Computed values

chalcopyrite-type zinc silicon phosphide, pressure: 2.5 GPa by mBJ => calculated Eg 1.99 eV [measured: ZnSiP2 (chalcopyrite, I-42d) at ambient pressure: band gap = 2.07 eV (298 K, pseudodirect, possibly indirect)]
zinc-blende ZnS in F-43m, -3% uniaxial strain along [001] by SCAN+rVV10 => V/N 19.1 A^3/atom [measured: unstrained ZnS (F-43m): volume = 20.51 Å³/atom (diffraction)]
CdSn3O4 in Amm2, +1% (001) biaxial strain by r²SCAN+D3(BJ) (remark: without LO-TO splitting) => ω_max(Γ) 514 cm-1
InAl2BN4 in P-42m, under uniaxial strain of +1.2% in the [001] direction by HSE06 hybrid DFT => calculated Eg^dir 3.361 eV
corundum-type indium(III) sulfide, -2% (11-20) biaxial strain by MACE-MPA-0 (machine-learned potential) => wavenumber of the lowest-lying optical phonon at the Brillouin zone centre (negative if imaginary) 59.94 cm-1
L10 titanium aluminide by PET-MAD-S 1.6 (machine-learned potential) => V/N 16.1 A^3/atom
WSiGe in P3212 by HSE06 hybrid DFT => C13 149.6 GPa, C33 425.3 GPa, C44 136.0 GPa, νH 0.234, polycrystalline longitudinal sound velocity 6.079 km/s, S-wave velocity of the polycrystalline material 3.584 km/s
TiSnTe4 in I-4 by r2SCAN meta-GGA (remark: doubtful) => in-plane (⊥ c) lattice thermal conductivity at 300 K 0.462 W/m·K
AuCrS2 in R-3m by r2SCAN meta-GGA => highest spin moment of any atom 2.871 Bohr magnetons
Ag8In in I4/mmm by PET-OMat-S (machine-learned potential) (remark: without LO-TO splitting) => ω_max(Γ) 135 cm-1
strontium gallium tantalate in C2/m by DFT (PBEsol) => wavenumber of the lowest-lying optical phonon at the Brillouin zone centre (negative if imaginary) 34.32 cm-1
CaSnPb3S5 in Imm2 by r²SCAN+rVV10 => V/N 25.3 A^3/atom
NaLi2Sb in Amm2 by r2SCAN meta-GGA => E_form -0.60 eV/atom
Pd3CuNi2In6 in R-3, on the lattice of Pd3CuAu2In6 by r2SCAN meta-GGA => mean nearest-neighbour distance 2.681 angstrom, mean distance d_avg of the 8 nearest atoms from the Ni site 2.717 angstrom
W4STe7 in P3m1 by r²SCAN+rVV10 (remark: doubtful: the gap is so narrow that the bands may be crossed or inverted) => calculated Eg 0.14 eV
Mg2Ge2PBi3 in C2, applied [001]–[010] shear of +6.75% by r2SCAN meta-GGA => mean nearest-neighbour distance 2.546 angstrom, shortest bond length from Ge to its first coordination sphere 2.356 angstrom, longest Ge bond length in the first coordination shell 2.373 angstrom
CaYPd6Au4 in Immm by HSE06 hybrid DFT => V/N 19.0 A^3/atom
YbCo2 in Fd-3m by PBEsol+SOC (remark: 4f moments left out) => electronic density of states near the Fermi level (within about 0.2 eV) 1.430 states/eV per atom, highest spin moment of any atom 1.343 Bohr magnetons, maximum absolute m_orb over all atomic sites 0.107 Bohr magnetons
WNi3 in I4/mmm by r2SCAN meta-GGA => phonon-induced electrical resistivity parallel to the basal plane at 300 K 16.50 micro-ohm cm, c-axis ρe-ph at 300 K 55.09 micro-ohm cm, EPC constant λ 0.399, electronic mean free path at T = 300 K 5.587 nm
cubic inverse perovskite Ca3GeO, pressure: 2 GPa by B3PW91 => calculated Eg 0.82 eV [measured: Ca3GeO (Imma): optical gap = 0.8 eV (from a Tauc plot for a direct gap, at room temperature, by diffuse reflectance, on a pressed powder)]
VCr2 in Fd-3m, constrained to the NbCr2 lattice by DFT (PBEsol) => magnetization M 0.00 μB/atom
BaTiN2 in P4/nmm by WC => G_Hill 50.32 GPa, Hill-averaged Young's modulus 131.8 GPa, C11 198.8 GPa, C12 143.1 GPa, C13 65.20 GPa
Pt4SeS3 in I-42m by HSE06 hybrid DFT => calculated Eg 1.56 eV
Rh2O3(II)-type gallium(III) oxide, (010) in-plane biaxial strain of +1%, no out-of-plane cell relaxation by HSE06 hybrid DFT (remark: without LO-TO splitting) => ω_max(Γ) 718 cm-1 [measured: unstrained Ga2O3 (monoclinic beta, C2/m): highest zone-centre phonon = 766.9 cm⁻¹ (single crystal, 293 K, polarized micro-Raman)]